Computed values

Crystal, Symmetry, Case, Functional, Remark, Result, lab value
Cu2TlTe2, I4/mmm, "Cu-site Ni, 1/10 substitution", PBE, -, lattice constant a 4.005 Å; mean distance from the doped site to its 8 nearest neighbours 2.697 Å; change in volume per atom -0.910 %, -
FeYAsS, P4/nmm, -, PBEsol, -, net moment 0.46 μB per atom, -
TiW7, Cmmm, "(010) surface, 8.9 Å film", r2SCAN, -, mean distance to the nearest neighbour 2.690 Å; distance between the film's outermost nuclei 6.886 Å; shortest distance between two atoms 2.671 Å, -
MgCu, P4mm, "neutral antisite Mg on the Cu sublattice (13-fold site), 24-atom host supercell, Cu-rich regime", PET-OMat-S (machine-learned potential), -, defect formation energy 0.37 eV, -
Te, C2, -, rVV10, -, shear modulus (Hill average) 16.23 GPa; Young's modulus (Hill average) 40.81 GPa; Poisson's ratio (Hill average) 0.258, "Te (A8, P3121): shear modulus = 15.7 GPa; Te (P3121): Young's modulus = 41 GPa; Te (hexagonal, P3121): Poisson's ratio = 0.33"
Mg5HgSTeSe4, Cm, -, MACE-MPA-0 (machine-learned potential), -, volume 28.3 Å³ per atom, -
CaO, -, "(001) film, about 14 Å thick", PBE, -, electron affinity 0.65 eV, -
ordered Ta0.5Nb0.5Co3, P4/mmm, "Co-site Cu (next to 8 Co and 4 Ta), dopant: Cu, 16.7%", PBE, "doubtful: the average over energy may be far from the value at the Fermi level itself, and can even change the other way", density of states within about 0.4 eV of the Fermi level 0.710 states/eV per atom, -
In3P2As, I-4m2, "(100) surface, 4.2 Å film", PBEsol, -, electron affinity 3.59 eV, -
NiFe, Cccm, "(001) facet, slab thickness = 8.7 Å", RPBE, -, net moment 1.76 μB per atom, -
wurtzite GaP, P63mc, -, MACE-MPA-0 (machine-learned potential), -, volume 21.0 Å³ per atom, GaP (F-43m): volume = 20.24 Å³/atom (diffraction)
cuprite Cu2O, -, "(111) facet, slab thickness = 9.9 Å", HSE06, -, ionization potential 5.76 eV, "ionisation energy = 5.78 eV ((111) face, 90 K, 6 eV laser photoemission)"